BaSb2O6 [P4/mmm], +2% biaxial strain in the (001) plane / MS1 / atomic volume 14.7 A^3/atom; vs experiment: unstrained BaSb2O6 (P-31m): volume = 15.59 Å³/atom (294 K, diffraction)
Zr2WMo3N6 [P312] / PBEsol / atomic volume 10.5 A^3/atom